How well do first-principles methods describe Mn5(SO3)2(SO4)(OH)4·2H2O (P21/m)?

Volume. Experiment gives 10.86 Å³/atom (293 K, diffraction). Calculations give 10.82 Å³/atom with r2SCAN+U.